Calculated properties

Crystal	Space group	Case	expt.	Functional	Remark	Result
hexagonal Tl₃Br₂I	#187	(11-20) facet, d_slab = 6.8 Å	-	HSE03	-	calculated VBM–CBM gap 2.7 eV
tetragonal Al₂InSc₃Sb₆	#99	neutral Al_In defect, 48 atoms per supercell, pure elements as reference	-	r²SCAN	doubtful: it includes the strain energy of another functional's geometry	ΔEf 0.0 eV
tetragonal InNi₂La₂	#127	(100) facet, d_slab = 11.3 Å	-	vdW-DF	-	density of electronic states g(E) within roughly 0.2 eV on either side of the Fermi level 0.801 states/eV per atom
orthorhombic SnSiO₄	#20	-	-	GGA-PBEsol	-	a-axis length 7.208 Å; unit cell dimension b 7.235 Å; lattice parameter c 7.477 Å
tetragonal Ru₂NbTi	#123	(110) facet, d_slab = 4.3 Å	-	DFT-LDA	-	density of electronic states g(E) within roughly 0.2 eV on either side of the Fermi level 0.852 states/eV per atom
trigonal Al₂Co	#164	-	-	MACE-MPA-0 (machine-learned potential)	-	volume per atom 14 Å³/atom
delafossite InCuO₂	-	Co_In defect, 1 out of 7	-	HSE	doubtful	calculated width of the largest electronic gap close to EF 1.192 eV
orthorhombic Al₃Ga₃P₄As₂	#25	neutral As_Al defect (site 1 of 3), 24 atoms per supercell, pure elements as reference	-	GGA-PBE	-	ΔEf 2.5 eV
rhombohedral MgGaInO₄	#160	(11-20) facet, d_slab = 6.7 Å	-	PBE0	-	ionization potential (IP) 7.4 eV
triclinic GaIn₂Se₃	#1	freestanding sheet, thickness 1 layer	-	r²SCAN+D3(BJ)	-	E_form -0.6 eV/atom
orthorhombic Ag₅Zn₃	#38	-	-	r²SCAN	doubtful: the cell and its end members may not have kept one structure	enthalpy of mixing ΔH_mix with respect to pure P63/mmc zinc and P63/mmc silver -17.85 meV per atom
monoclinic Zr₂SiGe	#11	(010) facet, d_slab = 5.8 Å	-	PW91	-	density of electronic states g(E) within roughly 0.2 eV on either side of the Fermi level 0.411 states/eV per atom
MgZnCdO3	Cm	-	-	SevenNet-0 (machine-learned potential)	-	E_form -1.7 eV/atom
monoclinic ZrCl₄	#13	-	formation enthalpy -982 kJ/mol, or -2.036 eV/atom (298 K)	DFT-LDA	doubtful: it includes the strain energy of another functional's geometry	E_form -2.0 eV/atom
CrB-type NbB	-	(001) facet, d_slab = 7.9 Å	-	GGA-PBE	doubtful	density of electronic states g(E) within roughly 0.2 eV on either side of the Fermi level 0.295 states/eV per atom
monoclinic Zn₂CdMgTe₄	#8	(010) facet, d_slab = 4.4 Å	-	GGA-PBEsol	-	γ_surf 0.3 J m⁻²
orthorhombic NbC	#71	-	-	GGA-PBE	-	density of electronic states g(E) within roughly 0.4 eV on either side of the Fermi level 0.360 states/eV per atom
rock-salt InP	#225	(110) facet, d_slab = 9.7 Å	-	GGA-PBEsol	-	density of electronic states g(E) within roughly 0.2 eV on either side of the Fermi level 0.541 states/eV per atom
tetragonal CaBGeP	#129	(100) facet, d_slab = 8.0 Å	-	DFT-LDA	-	workfunction 3.9 eV
Al	-	-	plasma energy 12.3 eV (Drude fit to optical data), product of resistivity and mean free path 7.6 10⁻¹⁶ Ω m² (single crystal, by Fuchs' model, residual resistivity against thickness)	GGA-PBE	-	density of electronic states g(E) within roughly 0.4 eV on either side of the Fermi level 0.406 states/eV per atom; polarization-averaged intraband plasma energy 12.45 eV; bulk resistivity × MFP, directional mean 5.019 10⁻¹⁶ Ω m²
tetragonal ScYN₂	#123	O_N defect (next to 4 Sc and 2 Y), 1 out of 16	-	GGA-PBEsol	-	a-axis length 3.316 Å; lattice parameter c 4.658 Å; mean distance between the dopant and its 6 nearest neighbours 2.385 Å; ΔV_atom/V_atom -0.226 %
D022 Al₃Zr	#139	(100) facet, d_slab = 5.9 Å	-	r²SCAN	doubtful: it includes the strain energy of another functional's geometry	γ_surf 1.9 J m⁻²
1T-PtSe2	P-3m1	neutral Pt-on-Se antisite, under +2.4% of biaxial strain in the (0001) plane, 27-atom cell	-	rev-vdW-DF2	-	density of electronic states g(E) within roughly 0.4 eV on either side of the Fermi level 0.260 states/eV per atom
Ti6V3WSi6	P312	-	-	PET-MAD-S 1.6 (machine-learned potential)	-	isotropic aggregate VS 4.304 km/s; ΘD (elastic) 581.9 K